crystal  space group  case  method  remark  result  experiment
CoPd  P3m1  -2.4% uniaxial strain along [0001]  EAM (force field)  -  strain energy 4.732 meV atom⁻¹; uniaxial stress σ (positive in tension) -4.786 GPa  -
Ge$_3$Si$_{11}$  Imm2  uniaxial ε_[100] = +3%, ε$_⊥$ = 0  SevenNet-0 (machine-learned potential)  -  strain energy 7.938 meV atom⁻¹; uniaxial stress σ (positive in tension) 3.926 GPa  -
Zn2SeTe  R3m  +1.5% biaxial strain in the (0001) plane  HSE06@PBE  -  calculated min. direct gap 1.394 eV  unstrained ZnSe0.5Te0.5 (alloy, F-43m): band gap = 2.12 eV
Pd$_3$Fe  Pm$\bar{3}$m  keeping the Co$_3$Fe lattice  DFT-PBE  -  near-Fermi-level density of states (DOS, window half-width ≈ 0.2 eV) 0.943 states/eV per atom; avg. Fermi velocity v$_F$ 3.238 10⁵ m/s; spin polarization P close to the Fermi level -46.48 %; Voigt–Reuss–Hill shear modulus 167.3 GPa; aggregate Young's modulus Y (VRH) 457.8 GPa; C$_{11}$ 693.1 GPa  -
NaGaH$_4$  P4$_2$/nmc  -  DFT-PBEsol  -  reciprocal of the direction-averaged inverse hole effective mass 0.762 m0  -
θ-CuGa2  P4/mmm  +3% biaxial strain in the (001) plane  DFT (r2SCAN)  -  lowest ω$_{opt}$(Γ) (< 0 if imaginary) 80.03 cm-1  -
open-framework Si (Si24)  -  -  DFT (r2SCAN)  -  lowest ω$_{opt}$(Γ) (< 0 if imaginary) 58.83 cm-1  -
YAlN$_2$  P3m1  -  DFT (r2SCAN)  -  m$_e$* 0.32 m0  -
PbSnSe2  R-3m  -  PBEsol+SOC  -  V/N 27 Å3/atom  -
ReSSe  P$\bar{6}$m2  -  PBE+D3(BJ)  -  formation energy from the elements -0.2 eV per atom  -
rhombohedral Sb  R$\bar{3}$m  -  DFT-PBE  -  V/N 33 Å3/atom  volume = 29.99 Å³/atom (78 K, diffraction)
Co3PtGeSi3  R3  -  DFT-PBE  -  V/N 12 Å3/atom  -
rhombohedral GeSe  R3m  -1% biaxial strain in the (0001) plane  PET-MAD-S 1.6 (machine-learned potential)  doubtful: it relaxed to a cell whose proportions differ from the given one's by over 8%  strain energy 0.525 meV atom⁻¹; average in-plane normal stress (+ tensile, − compressive) -0.409 GPa  -
Fe$_2$CoAl  P4/mmm  -  MACE-MPA-0 (machine-learned potential)  doubtful: it relaxed to a cell whose proportions differ from the given one's by over 8%  C$_{44}$ 135.1 GPa; ν$_{VRH}$ 0.303; polycrystalline longitudinal sound velocity 5.897 km s⁻¹; shear sound speed (polycrystalline) 3.133 km s⁻¹; Debye characteristic temperature from elastic data 456.4 K  -
In$_3$GaS$_6$  R3  uniaxial ε_[11$\bar{2}$0] = +1.5%, ε$_⊥$ = 0  PET-OMAD-S+D3(BJ) (machine-learned potential)  -  strain energy 1.930 meV atom⁻¹; uniaxial stress σ (positive in tension) 1.989 GPa  -
Re2S3Se  -  sheet  PW91  -  calculated band gap 0.0 eV  -
Ru8CuAl7  I4/mmm  -  DFT (r2SCAN)  -  calculated band gap 0.0 eV  -
2H-ZnS  -  under biaxial strain of +2% in the (0001) plane  PBEsol+D3(BJ)  -  strain energy 6.748 meV atom⁻¹; average in-plane normal stress (+ tensile, − compressive) 3.109 GPa  -
Li$_2$Pt  P6/mmm  -  PET-OMat-S (machine-learned potential)  -  C$_{44}$ 18.21 GPa; ν$_{VRH}$ 0.303; polycrystalline longitudinal sound velocity 3.565 km s⁻¹; shear sound speed (polycrystalline) 1.895 km s⁻¹; Debye characteristic temperature from elastic data 264.6 K  -
KLaCr$_2$O$_6$  P4/mmm  -  DFT-PBEsol  -  magnetic moment per atom 0.4 μ_B/atom  -
WSSe  P6$_3$mc  keeping the ReSSe lattice  PBE+D3(BJ)  -  calculated min. direct gap 1.813 eV  WSSe (alloy, P63/mmc): optical gap = 1.77 eV (1 layer, micro-photoluminescence peak)
FeTeSe  Pmn21  -  MACE-MPA-0 (machine-learned potential)  -  B$_0$ 80 GPa  -
HfTi3Si8  Amm2  -  DFT (r2SCAN)  -  V/N 15 Å3/atom  -
gamma-InSe  R3m  -  PET-OMAD-S+D3(BJ) (machine-learned potential)  -  lowest ω$_{opt}$(Γ) (< 0 if imaginary) 30.56 cm-1  -
WO$_3$  P4/nmm  -  HSE06@PBE  -  calculated band gap 2.2 eV  WO3 (P21/c): band gap = 2.7 eV (n-type)
Sn$_3$Ge$_3$N$_8$  P$\bar{6}$  under biaxial strain of +3% in the (0001) plane  DFT-PBE  -  V/N 15 Å3/atom  -
NbWS$_3$Se  C2/m  +1.5% (100) biaxial strain, out-of-plane dimension fixed  optB88-vdW  -  calculated band gap 0.0 eV  -
WVSe$_2$Te$_2$  P3m1  keeping the WMoSe$_2$Te$_2$ lattice  rev-vdW-DF2  -  magnetic moment per atom 0.1 μ_B/atom  -
Sr$_2$HfZrO$_6$  I4/m  -  DFT-PBEsol  -  V/N 14 Å3/atom  -
LaGe$_3$  Pm$\bar{3}$m  -  DFT-PBEsol  doubtful  avg. Fermi velocity v$_F$ 6.050 10⁵ m/s  -
α-Al2O3  R-3c  -3.6% biaxial strain in the (0001) plane  SevenNet-0 (machine-learned potential)  -  strain energy 40.49 meV atom⁻¹; average in-plane normal stress (+ tensile, − compressive) -21.60 GPa  -
Cd$_5$ZnS$_6$  R3  -  Stillinger-Weber (force field)  -  V/N 24 Å3/atom  -